Compound, Symmetry, Case, Method, Remark, Result, lab value
Rb2SbBr6, Fm-3m, -, RPBE, -, electronic density of states near the Fermi level (within about 0.2 eV) 0.332 states/eV per atom, -
ordered MoSe0.5S1.5, -, "two-dimensional crystal, biaxially strained in plane by -0.8%", PET-OMat-S+D3(BJ) (machine-learned potential), -, E_strain 1.569 meV per atom; mean in-plane 2D stress (positive = tensile) -1.069 N/m, -
zinc-blende gallium(III) phosphide, -, -2% [110] uniaxial strain, PET-OMat-S (machine-learned potential), without LO-TO splitting, highest Γ-point phonon frequency 353 cm⁻¹, "unstrained GaP (zincblende, F-43m): highest zone-centre phonon 365 cm⁻¹ (quoted experimental phonon frequency)"
SrCu2N2, P2/m, (010)-plane biaxial strain: +0.75%, SevenNet-0 (machine-learned potential), -, E_strain 0.817 meV per atom; ⟨σ∥⟩ (tension positive) 1.221 GPa, -
Cs3MnF6, P-1, -, PBE+U, -, heat of formation -2.97 eV/atom, -
rock-salt TiC, Fm-3m, -, optB86b-vdW, -, atomic volume 10.1 Å^3/atom, volume 10.13 Å³/atom (diffraction)
Hg2SSe, P3m1, -1% uniaxial strain along [0001], GGA-PBEsol, without LO-TO splitting, highest Γ-point phonon frequency 245 cm⁻¹, -
HfTaC2, R-3m, +0.8% [1-100] uniaxial strain, GGA-PBE, -, length of lattice vector c 15.79 angstrom; volumetric mass density 13.41 g/cm3; mean NN distance 2.264 angstrom; shortest Hf nearest-neighbour distance 2.306 angstrom; distance from hafnium to the furthest atom in its first coordination sphere 2.314 angstrom; strain averaged over the two transverse directions -0.171 %, "unstrained Ta0.5Hf0.5C (alloy, rock salt, Fm-3m): density 13.6 g/cm³ (X-ray diffraction)"
B1 sodium fluoride, -, (111)-plane biaxial strain: -2%, GGA-PBE, -, a-axis lattice constant 4.656 angstrom; volumetric mass density 2.766 g/cm3; mean NN distance 2.328 angstrom; shortest Na nearest-neighbour distance 2.328 angstrom; distance from sodium to the furthest atom in its first coordination sphere 2.328 angstrom; relative change in the (111) interplanar spacing 1.364 %, "unstrained NaF (halite type, Fm-3m): density 2.799 g/cm³ (X-ray density); unstrained NaF (rock salt, Fm-3m): a = 4.629 Å"
MgZnGeO4, I2_12_12_1, -1.2% [010] uniaxial strain, HSE06@PBE, -, calculated bandgap energy 4.24 eV, -
zirconium disilicide (ZrSi2), Fm-3m, -, GGA-PBE, -, electronic density of states near the Fermi level (within about 0.2 eV) 0.934 states/eV per atom; Fermi-surface average of vF 4.609 10⁵ m/s; energy relative to the Cmcm phase 872.7 meV per atom, -
GdPtHgAg, F-43m, -, GGA-PBE, -, volumetric mass density 12.95 g/cm3; mean NN distance 3.019 angstrom; a-axis lattice constant 6.973 angstrom; average Ag-site bond length (8 nearest neighbors) 3.019 angstrom, -